Task: estimate the PBEsol result for Al2NP [No. 156].
Answer: elastic stiffness c44 48.89 GPa, polycrystalline Poisson's ratio ν (Hill average) 0.292, calculated Vickers hardness (empirical relation) 8.517 GPa, longitudinal wave velocity of the polycrystalline aggregate 8.359 km s⁻¹, transverse acoustic velocity vT in polycrystalline form 4.530 km s⁻¹ and θD from elastic constants 611.0 K

Task: estimate the PET-OMat-S (machine-learned potential) result for HfTiN2 (hafnium titanium nitride) [No. 160].
Answer: elastic stiffness c44 71.60 GPa, polycrystalline Poisson's ratio ν (Hill average) 0.315, longitudinal wave velocity of the polycrystalline aggregate 6.148 km s⁻¹, transverse acoustic velocity vT in polycrystalline form 3.197 km s⁻¹ and θD from elastic constants 447.6 K

Task: estimate the PET-OMAD-S (machine-learned potential) result for SrZn2As2 (strontium zinc arsenide) [No. 164].
Answer: elastic stiffness c44 29.76 GPa, polycrystalline Poisson's ratio ν (Hill average) 0.249, longitudinal wave velocity of the polycrystalline aggregate 4.307 km s⁻¹, transverse acoustic velocity vT in polycrystalline form 2.491 km s⁻¹ and θD from elastic constants 294.5 K

Q: What does PBEsol give for RuAl (ruthenium monoaluminide) [No. 221] (lattice fixed to that of NiAl)?
A: The elastic stiffness c44 is 196.9 GPa, the polycrystalline Poisson's ratio ν (Hill average) is 0.299, the longitudinal wave velocity of the polycrystalline aggregate is 7.997 km s⁻¹, the transverse acoustic velocity vT in polycrystalline form is 4.280 km s⁻¹ and the θD from elastic constants is 626.6 K.
In the lab, unstrained RuAl (Pm-3m) shows a Poisson's ratio of 0.28 (polycrystal, experimental column of Table 8).

Q: What does PBEsol give for Pb2CdTe3 [P-3m1]?
A: The elastic stiffness c44 is 24.90 GPa, the polycrystalline Poisson's ratio ν (Hill average) is 0.323, the longitudinal wave velocity of the polycrystalline aggregate is 3.027 km s⁻¹, the transverse acoustic velocity vT in polycrystalline form is 1.548 km s⁻¹ and the θD from elastic constants is 164.0 K.

Q: What does PET-OMat-S (machine-learned potential) give for BeHgS2 (beryllium mercury sulfide) [No. 160]?
A: The elastic stiffness c44 is 30.13 GPa, the polycrystalline Poisson's ratio ν (Hill average) is 0.306, the longitudinal wave velocity of the polycrystalline aggregate is 4.203 km s⁻¹, the transverse acoustic velocity vT in polycrystalline form is 2.223 km s⁻¹ and the θD from elastic constants is 272.3 K.

Task: estimate the LDA result for rock-salt lanthanum monophosphide (external pressure of 8 GPa).
Answer: elastic stiffness c44 28.47 GPa, polycrystalline Poisson's ratio ν (Hill average) 0.299, longitudinal wave velocity of the polycrystalline aggregate 5.556 km s⁻¹, transverse acoustic velocity vT in polycrystalline form 2.973 km s⁻¹ and θD from elastic constants 342.2 K

Q: What does MACE-MPA-0 (machine-learned potential) give for the W-Mo-Cu-Al compound WMoCuAl5 [No. 123]?
A: The elastic stiffness c44 is 104.9 GPa, the polycrystalline Poisson's ratio ν (Hill average) is 0.306, the longitudinal wave velocity of the polycrystalline aggregate is 6.290 km s⁻¹, the transverse acoustic velocity vT in polycrystalline form is 3.326 km s⁻¹ and the θD from elastic constants is 456.1 K.

Q: What does MACE-MPA-0 (machine-learned potential) give for the Ta-Al-Ru compound TaAlRu2 [No. 123]?
A: The elastic stiffness c44 is 120.8 GPa, the polycrystalline Poisson's ratio ν (Hill average) is 0.289, the longitudinal wave velocity of the polycrystalline aggregate is 6.223 km s⁻¹, the transverse acoustic velocity vT in polycrystalline form is 3.393 km s⁻¹ and the θD from elastic constants is 458.4 K.

Q: What does PET-OMAD-S (machine-learned potential) give for xenotime-type lutetium(III) phosphate (external pressure of 3 GPa)?
A: The elastic stiffness c44 is 29.11 GPa, the polycrystalline Poisson's ratio ν (Hill average) is 0.307, the longitudinal wave velocity of the polycrystalline aggregate is 5.130 km s⁻¹, the transverse acoustic velocity vT in polycrystalline form is 2.706 km s⁻¹ and the θD from elastic constants is 401.3 K.
In experiments on LuPO4 (I41/amd) at ambient pressure, the C44 is 84.6 GPa (Brillouin scattering), the Poisson's ratio is 0.31 (Hill average of elastic constants measured by Brillouin scattering), the longitudinal speed of sound is 6.4 km/s (as a Hill average, from the elastic constants), the transverse speed of sound is 3.35 km/s (as a Hill average, from the elastic constants) and the Debye temperature is 495.1 K (single crystal, from elastic constants).

Q: What does SevenNet-0 (machine-learned potential) give for Hf2TiC3 [P-3m1]?
A: The elastic stiffness c44 is 168.8 GPa, the polycrystalline Poisson's ratio ν (Hill average) is 0.257, the longitudinal wave velocity of the polycrystalline aggregate is 6.521 km s⁻¹, the transverse acoustic velocity vT in polycrystalline form is 3.731 km s⁻¹ and the θD from elastic constants is 541.6 K.

Task: estimate the PBEsol result for PtAg [P4/mmm] (on the lattice of PtZn).
Answer: elastic stiffness c44 180.8 GPa, ħω_p (directional average) 7.341 eV, basal-plane Drude plasma energy ħω_p 7.349 eV, unscreened plasma frequency along c 7.326 eV, ⟨ρλ⟩ (orientational average) 7.165 10⁻¹⁶ Ω m² and basal-plane ρλ 6.765 10⁻¹⁶ Ω m²

Q: What does MACE-MPA-0 (machine-learned potential) give for the Ni-Sn compound NiSn2 [No. 164]?
A: The elastic stiffness c44 is 8.15 GPa, the polycrystalline Poisson's ratio ν (Hill average) is 0.438, the longitudinal wave velocity of the polycrystalline aggregate is 3.196 km s⁻¹, the transverse acoustic velocity vT in polycrystalline form is 1.064 km s⁻¹ and the θD from elastic constants is 130.5 K.

Task: estimate the PBEsol result for Li2AuGe (lithium gold germanide) [No. 216].
Answer: elastic stiffness c44 66.58 GPa and polycrystalline Poisson's ratio ν (Hill average) 0.287

Q: What does PET-OMAD-S (machine-learned potential) give for MgZn2Te3 (magnesium zinc telluride) [No. 156]?
A: The elastic stiffness c44 is 15.09 GPa, the polycrystalline Poisson's ratio ν (Hill average) is 0.317, the longitudinal wave velocity of the polycrystalline aggregate is 3.654 km s⁻¹, the transverse acoustic velocity vT in polycrystalline form is 1.892 km s⁻¹ and the θD from elastic constants is 203.7 K.

Task: estimate the PET-MAD-S 1.6 (machine-learned potential) result for SrAl2Ga2 [P-3m1].
Answer: elastic stiffness c44 29.31 GPa, polycrystalline Poisson's ratio ν (Hill average) 0.315, longitudinal wave velocity of the polycrystalline aggregate 4.244 km s⁻¹, transverse acoustic velocity vT in polycrystalline form 2.205 km s⁻¹ and θD from elastic constants 254.9 K